Computed values

DFT-PBEsol gives the (100) surface of Rh2In2Sn (space group P4/mbm) (10.6 Å film) a DOS near E_F (about ±0.2 eV) of 0.616 states/eV per atom.
DFT-HSE06 predicts that rhombohedral Cl6 Hg1 Mn1 Rb2(11-20) surface (space group R-3) (10.9 Å film) (remark: not the ground state) has a surface formation energy of 0.0 J m⁻².
DFT-HSE06 gives trigonal Ni3 Pt2 Sn4(11-20) surface (space group P3m1) (6.2 Å film) a workfunction of 4.6 eV.
DFT-HSE06 gives Y2PtSi (space group P21/m) a DOS near E_F (about ±0.2 eV) of 0.199 states/eV per atom.
DFT-PBEsol predicts that Sb at the Sn position (site 1 of 2) in orthorhombic Cs1 Mg1 Rb1 Sn1 (space group Amm2) (1 in 8) (remark: doubtful) has a ΔE_sub of -0.7 eV.
DFT-PBEsol gives Re substituting for Co in TaCo2 (space group Fd-3m) (1 in 16) (remark: doubtful) a net spin magnetization integrated over the cell of 3.869 μB.
MS0 predicts that Mn at the Te position in rhombohedral O3 Te1 (space group R-3c) (25% Mn) has a computed widest gap in the density of states around E_F of 1.184 eV and a computed occupied-unoccupied gap of 0.000 eV. In experiments on undoped O3 Te1 (R-3c), the band gap is 3.1 eV (reanalysis of a published diffuse reflectance spectrum).
DFT-PBEsol predicts that Cd at the Pd position in tetragonal Ni6 Pd1 (space group I4/mmm) (1 in 5) has a DOS near E_F (about ±0.4 eV) of 1.486 states/eV per atom, a spin polarization near E_F of -62.26 %, a net spin magnetization integrated over the cell of 19.18 μB and a max. atomic spin moment m_s of 0.670 μB.
DFT-PBEsol predicts that Na substituting for Ca in BaCaIr2N2 (space group P-4m2) (1 in 4) (remark: doubtful) has a DOS near E_F (about ±0.4 eV) of 0.423 states/eV per atom.
r2SCAN+D4 predicts that C at the N position (next to 4 In) in tetragonal Ga1 In4 N5 (space group I-4) (1 in 15) has a ΔE_sub of 3.4 eV.
HISS predicts that monoclinic As2 K1(110) surface (space group C2/m) (13.7 Å film) has an electron affinity of 3.1 eV.
DFT-PBEsol predicts that TiRh3In2 (space group Cmmm) has a formation enthalpy of -0.6 eV atom⁻¹.